[DFT-PBEsol] La3In2Si (P-3m1): computed energy band gap = 0.00 eV
[hybrid DFT (HSE06)] ZnGaAlS3O (P1, triclinic): ρ = 3.436 g/cc, mean nearest-neighbor separation = 2.036 Å, unit-cell parameter a = 5.129 Å, unit cell dimension b = 5.201 Å, c = 6.066 Å, mean S–neighbor distance (3 nearest neighbors) = 2.298 Å
[hybrid DFT (HSE06)] AgTlSnCl6 (P312): computed energy band gap = 2.94 eV
[DFT-PBEsol] CaIrSn (P4/nmm, tetragonal), +3% biaxial strain in the (001) plane (remark: without LO-TO splitting): highest optical phonon frequency at Γ = 208 1/cm
[SCAN+rVV10] NaCdP (F-43m, cubic): electron effective mass m* = 0.05 m_0
[DFT (r2SCAN)] LiBa2AgBr6 (R3, rhombohedral): average volume per atom = 32.1 A^3/atom
[r²SCAN+SOC] CdHg3Bi4As4 (P3m1, trigonal): average volume per atom = 27.4 A^3/atom
[DFT (r2SCAN)] GaAlN2 (Cm): static dielectric constant κ = 9.0
[hybrid DFT (HSE06)] Ga6P2As3Sb (P-4m2, tetragonal), +2% biaxial strain in the (001) plane: average volume per atom = 23.5 A^3/atom
[PET-OMat-S (machine-learned potential)] CoIr3Sb4Te4 (R3), +2.4% biaxial strain in the (0001) plane, other dimensions held (remark: without LO-TO splitting): highest optical phonon frequency at Γ = 208 1/cm
[PET-OMat-S (machine-learned potential)] Pd7Al (Fm-3m, cubic): Hill-averaged shear modulus G_H = 41.71 GPa, Young's modulus (Voigt–Reuss–Hill average) = 115.2 GPa, elastic stiffness constant C11 = 187.9 GPa, elastic stiffness constant C12 = 148.8 GPa, elastic stiffness constant C44 = 68.85 GPa, polycrystalline Poisson's ratio ν (Hill average) = 0.381
[hybrid DFT (HSE06)] Zr2CuPdAl2 (C2/m, monoclinic): electronic density of states near the Fermi level (within about 0.4 eV) = 0.455 states/eV per atom, near-E_F spin polarization = 6.11 %, maximum local spin moment = 0.762 Bohr magnetons
[SevenNet-0 (machine-learned potential)] AuAlSe2 (P2/c, monoclinic): Hill-averaged shear modulus G_H = 17.20 GPa, Young's modulus (Voigt–Reuss–Hill average) = 46.30 GPa, frequency of the highest optical mode at Γ in the computed cell = 318.0 1/cm, polycrystalline Poisson's ratio ν (Hill average) = 0.346, longitudinal sound speed in the polycrystalline material = 3.247 km/s, transverse acoustic velocity v_T in polycrystalline form = 1.576 km/s
[DFT (r2SCAN)] In2Ga2AlP5 (I-4m2, tetragonal): formation energy per atom = -0.48 eV per atom
[DFT (r2SCAN)] W2Cr3Fe (Amm2, orthorhombic), on the lattice of W2Cr3Mo (remark: doubtful; without LO-TO splitting): highest optical phonon frequency at Γ = 289 1/cm
[vdW-DF-cx] LaTi2CoPd (I4mm): computed energy band gap = 0.00 eV
[DFT-PBEsol] AgCu (P6_3/mmc, hexagonal), on the lattice of SnCu: softest optical mode frequency at q = 0 (negative if unstable) = 55.98 1/cm
[r²SCAN+rVV10] Sn2Se3 (R-3m, rhombohedral): formation energy per atom = -0.43 eV per atom
[HLE16] RbLi2InCl6 (R-3, rhombohedral): computed energy band gap = 4.64 eV
[hybrid DFT (HSE06)] K4H2ClBr (P2/m, monoclinic), at 6 GPa: softest optical mode frequency at q = 0 (negative if unstable) = 51.06 1/cm
[WC] LiTaOsSi (F-43m, cubic): formation energy per atom = -0.46 eV per atom
[DFT (r2SCAN)] Ta2VSiC4 (P3m1, trigonal): electronic density of states near the Fermi level (within about 0.2 eV) = 0.514 states/eV per atom
[r²SCAN+SOC] Cu2ZnSnS4 (I-4, tetragonal), +2% uniaxial strain along [001]: average volume per atom = 19.9 A^3/atom; vs expt.: unstrained Cu2ZnSnS4 (I-4): volume 20.02 Å³/atom (293 K, diffraction)
[optPBE-vdW] V2Fe3Al (P4/mmm, tetragonal): magnetic moment = 0.14 μ_B/atom